{"compound": "Pt5Cu2Ga", "space_group": "Pbam", "system": "(100) surface, 13.4 Å film", "method": "HSE06", "remark": "doubtful: it includes the strain energy of another functional's geometry", "specific surface energy [J m⁻²]": 1.90}
{"compound": "Ge", "space_group": "R3̄m", "method": "LDA (VWN)", "theoretical band gap [eV]": 0.00}
{"compound": "MgCdS₂", "space_group": "P3m1", "system": "point defect Mn(Cd) (site 2 of 3), 1-in-9 replacement", "method": "r²SCAN+rVV10", "substitution energy E_sub [eV]": -0.66}
{"compound": "Cu₂HgGeSe₂Te₂", "space_group": "C2", "method": "r²SCAN+SOC", "electronic DOS in a window of about ±0.4 eV centered on the Fermi energy [states/eV per atom]": 0.097}
{"compound": "low-temperature orthorhombic NaCN", "space_group": "Pmmn", "system": "(001) surface, 4.9 Å film", "method": "PBEsol", "specific surface energy [J m⁻²]": 0.45}
{"compound": "SrTiO₃", "space_group": "P2₁/m", "system": "(010) surface, thickness t = 7.7 Å", "method": "HSE12s", "electron affinity χ [eV]": 1.14, "measured": "SrTiO3 (perovskite, Pm-3m): electron affinity 4.1 eV (single crystal)"}
{"compound": "Cs₂SeS₂", "space_group": "Cmc2₁", "system": "point defect O(S), 1-in-12 replacement", "method": "PBE0", "theoretical max. energy gap near E_F [eV]": 2.759, "theoretical HOMO-LUMO gap [eV]": 2.759}
{"compound": "Zr₄Au₄AlGa₃", "space_group": "P4̄3m", "method": "r2SCAN", "V/N [A^3/atom]": 20.6}
{"compound": "ScPdCu₃Ni", "space_group": "R3m", "method": "PBEsol", "V/N [A^3/atom]": 13.0}
{"compound": "TiNi₂", "space_group": "P6₃/mmc", "method": "MEAM (force field)", "lowest Γ-point phonon frequency excluding acoustic modes (imaginary reported as negative) [cm-1]": 98.55}
{"compound": "IrPdSi₂", "space_group": "P2₁/m", "system": "(010) surface, thickness t = 3.5 Å", "method": "LDA", "work function [eV]": 4.88}
{"compound": "Sr₂Cu", "space_group": "I4/mcm", "method": "PBEsol", "bulk modulus K [GPa]": 23}
{"compound": "Sc₇Te", "space_group": "Cmcm", "method": "r²SCAN+SOC", "electronic DOS in a window of about ±0.4 eV centered on the Fermi energy [states/eV per atom]": 1.201}
{"compound": "ScTi₂PtN", "space_group": "I4/mcm", "system": "(100) surface, thickness t = 11.4 Å", "method": "PBEsol", "specific surface energy [J m⁻²]": 2.18}
{"compound": "MgGaAlSeS₂Te", "space_group": "P1", "method": "PET-OMat-S (machine-learned potential)", "bulk modulus K [GPa]": 35}
{"compound": "TiNbCN", "space_group": "I4₁md", "system": "point defect Sb(Nb), 1-in-8 replacement", "method": "r2SCAN", "substitution energy E_sub [eV]": 6.48}